First-principles data

We ran PBE+D3(BJ) on Mg6O4SeS (P-3m1) and found that its volume is 12.5 Å3/atom. When SnSi3O8 (C2) is calculated with SevenNet-0 (machine-learned potential), the bulk modulus is 12 GPa. We ran PBEsol on ScCa2BiO6 (P4/mmm) (remark: doubtful: the gap is so narrow that the bands may be inverted) and found that its directional harmonic mean hole mass ⟨1/m_h*⟩⁻¹ is 0.765 m_0. When MgS (magnesium sulphide) (P63mc) (-2.25% equibiaxial strain in (11-20)) is calculated with r²SCAN+D3(BJ)-ATM, the m_e* is 0.28 m_0. We ran PET-MAD-S 1.6 (machine-learned potential) on NbVSi2 (Immm) and found that its volume is 14.4 Å3/atom. When WSTe (R3m) (under an applied pressure of 2 GPa) is calculated with HSE06@PBE, the calculated lowest direct bandgap is 2.251 eV. When Tl2ClI (P4/mmm) is calculated with MACE-MPA-0 (machine-learned potential) (remark: without LO-TO splitting), the highest optical phonon frequency at Γ is 63 cm⁻¹. When GaVC2 (P3m1) (+1% equibiaxial strain in (0001)) is calculated with PBE, the unit-cell parameter a is 3.339 Å, the cell length c is 15.77 Å, the density ρ is 4.732 g/cc, the mean nearest-neighbour (NN) spacing is 1.942 Å, the shortest bond length from V to its first coordination sphere is 1.795 Å and the longest V–X distance (X = first-shell neighbor) is 2.024 Å. We ran PBEsol on ZnHgS2 (P4/mmm) and found that its volume is 18.4 Å3/atom. When Sr2IrNiO6 (I4/m) (under an applied pressure of 12 GPa) is calculated with PBE, the calculated bandgap energy is 0.00 eV. We ran PET-OMAD-S (machine-learned potential) on Ti4InAlN2 (P-6m2) (+2.4% biaxial strain in the (11-20) plane) and found that its volume is 13.9 Å3/atom. When SnGe2SiO8 (Imm2) (+1.5% equibiaxial strain in (100)) is calculated with rigid-ion Morse (force field), the volume is 10.0 Å3/atom. When ScRuCd2 (Fm-3m) is calculated with revPBE, the calculated bandgap energy is 0.00 eV. When w-indium(III) nitride (+1.5% equibiaxial strain in (0001), other strain components zero) is calculated with GFN1-xTB (tight binding), the E_strained − E_unstrained is 4.135 meV atom⁻¹ and the ⟨σ_∥⟩ (tension positive) is 2.469 GPa. When SnWSe4 (P2/m) (under an applied pressure of 2 GPa) is calculated with r²SCAN, the density of electronic states g(E) within roughly 0.2 eV on either side of the Fermi level is 0.352 states/eV per atom. When PbZrO3 (PZO) (Amm2) (ε_[100] = -2.4%, uniaxial) is calculated with r²SCAN, the m_e* is 0.36 m_0. When HfZr2TiO8 (C222) (+3% equibiaxial strain in (001), other strain components zero) is calculated with PBEsol (remark: doubtful), the directional harmonic mean hole mass ⟨1/m_h*⟩⁻¹ is 3.585 m_0. We ran PBE on diamond cubic tin (ε_[111] = -1.5%, uniaxial) and found that its density of electronic states g(E) within roughly 0.2 eV on either side of the Fermi level is 0.058 states/eV per atom. When Hf3NbO8 (Pmm2) is calculated with PBE (remark: doubtful), the density of electronic states g(E) within roughly 0.4 eV on either side of the Fermi level is 0.304 states/eV per atom. We ran PBE+D3(BJ) on LiAsO2 (lithium metaarsenite) (P4mm) (in the LiSbO2 lattice) and found that its lowest zone-centre optic mode frequency (negative when imaginary) is -300.2 cm⁻¹, its mean high-frequency relative permittivity is 6.937 and its long-wavelength index of refraction (isotropic average) is 2.634. When ZrTiAs2 (P-6m2) (P-6m2 ordered phase, 9% dissimilar pairs) is calculated with PBEsol, the formation energy per atom is -1.09 eV per atom. When Sc2YN3 (C2/m) is calculated with WC (remark: doubtful: the gap is so narrow that the bands may be crossed or inverted), the calculated bandgap energy is 0.03 eV. When Sr3Si2As4 (C2/c) is calculated with r²SCAN, the directional harmonic mean hole mass ⟨1/m_h*⟩⁻¹ is 0.404 m_0. When Nb3Al3C5 (P63/mmc) is calculated with PET-MAD-S 1.6 (machine-learned potential), the second-order elastic constant C44 is 160.5 GPa, the Poisson's ratio ν_H in the Hill approximation is 0.234, the longitudinal wave velocity of the polycrystalline aggregate is 8.329 km s⁻¹, the speed of sound (shear waves, polycrystal) is 4.911 km s⁻¹ and the elastic Debye temperature θ_D is 721.6 K. We ran BLYP on CoNi7Al8 (Pmmm) (remark: doubtful: it includes the strain energy of another functional's geometry) and found that its formation energy per atom is -0.60 eV per atom. We ran PBEsol on α-cobalt (P63/mmc) (under an applied pressure of 5 GPa) and found that its volume is 10.2 Å3/atom. Experimentally, Co (P63/mmc) at ambient pressure has a volume of 11.08 Å³/atom (diffraction). When alpha-sodium disulfide (ε_[1-100] = -2%, uniaxial) is calculated with PET-MAD-S 1.6 (machine-learned potential), the volume is 22.1 Å3/atom. Experimentally, unstrained NaS (R-3m) has a volume of 26.23 Å³/atom (diffraction). When a two-dimensional structure of CoNiO4 (uniaxial ε = +2% along the shortest lattice translation) is calculated with PW91, the density of electronic states g(E) within roughly 0.2 eV on either side of the Fermi level is 0.422 states/eV per atom, the spin polarisation in the vicinity of the Fermi level is -93.18 % and the maximum local spin moment is 0.756 μ_B. When AlBNAs (P3m1) (on the lattice of AlBNP) is calculated with rev-vdW-DF2, the density of electronic states g(E) within roughly 0.2 eV on either side of the Fermi level is 0.172 states/eV per atom. We ran MACE-MPA-0 (machine-learned potential) on Zn4InGaO7 (P63/mmc) (+1.2% equibiaxial strain in (0001)) and found that its volume is 12.5 Å3/atom. When Ga4Al2P5As (Pmm2) (under an applied pressure of 3 GPa) is calculated with r²SCAN0+D4, the calculated lowest direct bandgap is 3.025 eV. We ran PBE on a two-dimensional structure of VS2 (vanadium disulfide) and found that its maximum local spin moment is 0.899 μ_B.